Simulation summary

formula	space group	system	functional	remark	E<sub>onset</sub> (α = 10 μm⁻¹) [eV]	reflectance (589 nm) [%]	optical constant n at 589 nm	589 nm extinction coefficient	optical constant n at 193 nm	193 nm extinction coefficient	measured
BeCd<sub>3</sub>TeS<sub>3</sub>	Amm2	on the lattice of BeHg3TeS3	GGA-PBEsol	-	2.704	24.13	2.911	0.226	1.980	1.951	-
alpha-CO	-	-2.4% uniaxial strain along [001]	rev-vdW-DF2	-	5.785	3.365	1.449	0.000	1.602	0.328	CO (P213): refractive index = 1.3 (film, at 632.8 nm, 20 K, laser interferometry)
CuNbO3	P21/c	-2% biaxial strain in the (001) plane	HSE	-	2.485	26.69	3.137	0.043	2.652	1.003	-
SiO<sub>2</sub>	P6<sub>3</sub>22	-0.8% uniaxial strain along [11-20]	DSH	-	12.64	2.264	1.354	0.000	1.392	0.000	unstrained SiO2 (quartz, P3121): refractive index = 1.543 (single crystal, at 755 nm)
In4Al2NAs5	P3m1	at 4.5 GPa	TASK	doubtful: so small a gap may close between the k-points	2.951	24.97	2.982	0.198	2.049	2.489	-
Pb<sub>2</sub>ZrSnO<sub>6</sub>	P4/mmm	-	evGW@r2SCAN	-	4.150	17.98	2.473	0.000	2.871	1.756	-
Na<sub>2</sub>HF	P4/mmm	-	HSE	-	6.368	3.355	1.448	0.000	2.026	0.193	-
H4GeNBr3	R3	on the lattice of H4GeNCl3	r2SCAN+D3(BJ)	-	2.177	23.68	2.873	0.241	1.897	0.783	-